Simulation summary

Crystal, Space group, Case, Method, Result, measured
AlGa₃N₄, No. 26, -1.5% uniaxial strain along [100], DFT-PBE, theoretical bandgap energy 2.18 eV, "Al0.25Ga0.75N (alloy): optical gap 4.2 eV (film, nanostructure, 10 K, approximate absorption edge, waveguide layer in GaN quantum dot heterostructure, photoluminescence excitation)"
Al4P3As, Amm2, -, DFT-PBE, polycrystalline transverse sound velocity 4.122 km/s; Debye characteristic temperature from elastic data 490.5 K, -
MoSnO₄, No. 65, +1.5% biaxial strain in the (001) plane, DFT-PBE, "average DOS within approximately ±0.2 eV of the Fermi level 0.315 states/eV per atom; electron spin polarization in an energy window around E_F 86.09 %; largest on-site spin moment 1.677 Bohr magnetons; strain energy per atom 4.376 meV/atom; average in-plane normal stress (+ tensile, − compressive) 4.115 GPa", -
Cu2ZnSnSe4, I-42m, -1.6% biaxial strain in the (001) plane, PET-MAD-S 1.6 (machine-learned potential), "strain energy per atom 2.617 meV/atom; average in-plane normal stress (+ tensile, − compressive) -1.152 GPa", -
hexagonal La₂O₃, -, -, DFT-PBEsol, volume 16.0 Å³ per atom, La2O3 (Ia-3): volume 18.62 Å³/atom (diffraction)
Mo₂Hf₂CN₃, No. 187, -1.5% uniaxial strain along [11-20], PET-MAD-S 1.6 (machine-learned potential), volume 11.0 Å³ per atom, -
Ni₁₁Mn₂Tm₃C₂, No. 65, -, DFT-PBE, formation energy per atom -0.28 eV/atom, -
LiZnPO4, I-4, +1% uniaxial strain along [001], DFT-PBEsol, hole eff. mass (directional harmonic avg.) 2.717 m0; strain energy per atom 0.134 meV/atom; uniaxial stress (tension positive) 0.459 GPa, -
Al2PBr, R-3m, at 1 GPa, DFT (LDA), theoretical bandgap energy 0.00 eV, -
NiAg7, Cmmm, -, PET-OMat-S (machine-learned potential), formation energy per atom 0.09 eV/atom, -
Ru₂Zr₃HfN₆, No. 164, -, MACE-MPA-0 (machine-learned potential), formation energy per atom -0.79 eV/atom, -
Al₂GaSb₃, No. 119, "+1% uniaxial strain along [001], other dimensions held", DFT-PBEsol, lowest zone-center optical phonon frequency (negative if imaginary) 54.00 1/cm, -
GeBiSbSe4, R3m, -, rVV10, ρ 6.136 g/cm³; mean nearest-neighbor separation 2.855 Å; lattice parameter a 4.129 Å; length of lattice vector c 39.54 Å; mean radius of the first coordination shell around the selenium site 2.981 Å, -
Ni₂SrAs₂, No. 139, on the lattice of SrCr2As2, DFT-PBEsol, average DOS within approximately ±0.2 eV of the Fermi level 0.884 states/eV per atom, -
CuGaInO₄, No. 160, -, DFT-PBE, volume 12.2 Å³ per atom, -
CoZn3, P42/mnm, -, DFT-PBEsol, net magnetization 0.02 μB per atom, -
Al₃Ga₂YN₆, No. 156, +3% biaxial strain in the (11-20) plane, DFT-PBE, "hole eff. mass (directional harmonic avg.) 0.517 m0; strain energy per atom 22.14 meV/atom; average in-plane normal stress (+ tensile, − compressive) 9.602 GPa", -
TiMo₂HfO₈, No. 10, +1.5% uniaxial strain along [001], PBEsol+U, net magnetization 0.33 μB per atom, -
Ti₂ZrHf₂N₅, No. 139, +0.75% biaxial strain in the (001) plane, DFT (LDA), average DOS within approximately ±0.2 eV of the Fermi level 0.398 states/eV per atom, -
InScN₂, No. 166, -, MACE-MPA-0 (machine-learned potential), incompressibility 169 GPa, -
FeLaO₃, No. 221, -, DFT (LDA), net magnetization 0.51 μB per atom, "FeLaO3 (orthorhombic perovskite, Pnma): saturation moment per atom 0.0088 μB (single crystal, in a saturating field, weak ferromagnetic moment of canted antiferromagnet)"
AlBSb2, Pmma, -, DFT-HSE06, theoretical bandgap energy 0.00 eV, -
half-Heusler ScAuSn, F-43m, -, rev-vdW-DF2, polycrystalline shear modulus in the Voigt-Reuss-Hill approximation 45.71 GPa; isotropic Young's modulus in the Voigt–Reuss–Hill (VRH) scheme 117.7 GPa; single-crystal elastic constant C11 137.8 GPa; single-crystal elastic constant C12 69.46 GPa; single-crystal elastic constant C44 55.55 GPa, -
ZrHfAl₄C₅, No. 160, -1% biaxial strain in the (11-20) plane, DFT-PBE, volume 11.9 Å³ per atom, -
P₂Se₃, -, "free-standing 2D crystal, +2% uniaxial strain in its plane, at right angles to a shortest lattice vector, other dimensions held", DFT-PBEsol, hole eff. mass (directional harmonic avg.) 0.706 m0; strain energy per atom 2.442 meV/atom; uniaxial stress (tension positive) 0.917 N/m, -
Al₂PAs, No. 115, "+2.4% biaxial strain in the (001) plane, other dimensions held", DFT-PBE, theoretical bandgap energy 1.37 eV, -
MgHgSeTe, No. 160, -, DFT-PBE, incompressibility 38 GPa, -
SnSb₇, No. 160, -, DFT (LDA), volume 29.2 Å³ per atom, -
IrRu, No. 187, -, DFT (LDA), formation energy per atom -0.02 eV/atom, -
AlYScN₃, No. 156, -, DFT-PBEsol, lowest zone-center optical phonon frequency (negative if imaginary) 146.6 1/cm, -
NbPtS4, C2/m, -, DFT (LDA), volume 18.1 Å³ per atom, -
β-quartz GeO2, P6222, -, DFT-PBE, formation energy per atom -1.54 eV/atom, GeO2 (phase not stated): formation enthalpy -558 kJ/mol (298 K)